Simulation summary

tetragonal Pb3GeSe4 in P4/mmm
functional: LAK
average volume per atom: 29.8 Å3/atom

monoclinic In4PO4I in C2/m, +1% uniaxial strain along [100]
functional: PET-OMAD-S (machine-learned potential)
average volume per atom: 18.9 Å3/atom

tetragonal Al3Pd3Sc2 in P-4m2
functional: DFT (PBE)
remark: doubtful: it includes the strain energy of another functional's geometry
formation energy per atom: -0.66 eV atom⁻¹

rhombohedral ordered Al0.8Ga0.2N in R3m, -1.6% biaxial strain in the (0001) plane
functional: DFT (PBEsol)
unit-cell edge length a: 3.063 angstrom
unit cell dimension c: 38.36 angstrom
volumetric mass density: 3.960 g/cc
average nearest-neighbour interatomic distance: 1.884 angstrom
shortest Ga–X distance (X in the first shell): 1.908 angstrom
longest center-to-vertex distance in the Ga coordination polyhedron: 1.947 angstrom

monoclinic Pb2CGe in Cm
functional: DFT (PBEsol)
first-shell ⟨d⟩ at the Pb site: 2.452 angstrom

monoclinic Pb3GeO4 in Cm, at 3 GPa
functional: DFT-LDA
theoretical minimum direct band gap: 1.390 eV

PtCoSi2 in Pmn21
functional: DFT (PBE)
average volume per atom: 13.6 Å3/atom

Ti3SiO8 in C2/m, +2% biaxial strain in the (001) plane
functional: rigid-ion Morse (force field)
average volume per atom: 10.1 Å3/atom

tetragonal ordered Hg0.5Cd0.5S in P4/mmm
functional: DFT (PBEsol)
formation energy per atom: -0.29 eV atom⁻¹

orthorhombic AlLaO3 in Imma
functional: LDA (VWN)
remark: doubtful: it includes the strain energy of another functional's geometry
energy relative to the R-3c phase: -0.06 meV atom⁻¹

TiPtSi2 in Pmmm
functional: DFT (PBEsol)
remark: without LO-TO splitting
highest phonon wavenumber at q = 0 (without LO–TO splitting): 376 cm⁻¹

trigonal PbCdTe2 in P3m1
functional: DFT (PBE)
formation energy per atom: -0.32 eV atom⁻¹

rhombohedral ordered Sn0.2Si0.8C in R3m, +6.75% shear strain between [1-100] and [0001]
functional: LAK
hole conductivity effective mass (directional harmonic mean): 0.629 m_e

MgO in Fm-3m, at 20 GPa
functional: GW (G0W0@PBE)
theoretical electronic band gap: 8.42 eV
experiment: MgO (rock salt, Fm-3m) at ambient pressure: band gap 7.7 eV

rhombohedral Al4GaIn3O12 in R3
functional: DFT (PBEsol)
average electron effective mass: 0.29 m_e

rhombohedral PbGe2Si2 in R3m, at 1 GPa
functional: MACE-MPA-0 (machine-learned potential)
average volume per atom: 24.9 Å3/atom

orthorhombic NiFeMn in Fmm2
functional: MACE-MPA-0 (machine-learned potential)
bulk elastic modulus: 112 GPa

rhombohedral Fe2BiTiO6 in R3
functional: rSCAN
magnetic moment per atom: 0.00 μB/atom

Mg2C in Fm-3m
functional: DFT-LDA
Poisson's ratio ν_H in the Hill approximation: 0.164
longitudinal sound speed in the polycrystalline material: 9.246 km/s
speed of sound (shear waves, polycrystal): 5.863 km/s
Debye characteristic temperature from elastic data: 819.0 K

orthorhombic Mg3PAs in Pmm2, +3% biaxial strain in the (010) plane, other dimensions held
functional: GW (G0W0@PBE)
theoretical minimum direct band gap: 1.816 eV

AlNb2C MAX phase, +2% biaxial strain in the (11-20) plane, other dimensions held
functional: DFT (PBEsol)
average nearest-neighbour interatomic distance: 2.363 angstrom
shortest Nb–X distance (X in the first shell): 2.178 angstrom
longest center-to-vertex distance in the Nb coordination polyhedron: 2.194 angstrom

K2NaCl3 in P-3m1, -1.5% biaxial strain in the (0001) plane
functional: HSE06@PBE
theoretical minimum direct band gap: 6.501 eV

BiFeSbTe4, sheet
functional: DFT (PBE)
vacuum work function: 4.42 eV

delta-TiCu in P4/mmm
functional: DFT (PBE)
volumetric mass density: 6.443 g/cc
average nearest-neighbour interatomic distance: 2.723 angstrom
unit-cell edge length a: 2.739 angstrom
unit cell dimension c: 3.828 angstrom
mean distance between the copper site and the 12 closest atoms: 2.728 angstrom
experiment: a = 3.14, c = 2.856 Å (δ, L1_0); TiCu (amorphous): density 6.25 g/cm³

Nb2TiVSi4 in Pmm2
functional: r2SCAN meta-GGA
density of states within about 0.2 eV of the Fermi energy: 0.425 states/eV per atom

defect stannite In2ZnSe4
functional: DFT (PBE)
average volume per atom: 28.7 Å3/atom
experiment: In2ZnSe4 (I-4): volume 26.60 Å³/atom (diffraction)

monoclinic Ni4Li3SbO8 in C2/m
functional: r2SCAN meta-GGA
magnetic moment per atom: 0.00 μB/atom

orthorhombic ordered Si0.125Ge0.875 in Pmm2
functional: DFT (PBE)
volumetric mass density: 4.745 g/cc
average nearest-neighbour interatomic distance: 2.464 angstrom
unit-cell edge length a: 4.051 angstrom
unit-cell parameter b: 8.102 angstrom
unit cell dimension c: 5.721 angstrom
mean distance between the silicon site and the 4 closest atoms: 2.445 angstrom

rhombohedral K4AsF in R-3m
functional: PBE+D3(BJ)
hole conductivity effective mass (directional harmonic mean): 1.357 m_e

cubic Li2O in Fm-3m
functional: GW (G0W0@LDA)
theoretical minimum direct band gap: 8.355 eV

Nb3Co2NiSi3 in P3m1
functional: DFT (PBE)
average volume per atom: 15.2 Å3/atom

monoclinic ordered GeS0.375Se0.625 in C2/m
functional: PET-OMat-S (machine-learned potential)
average volume per atom: 21.8 Å3/atom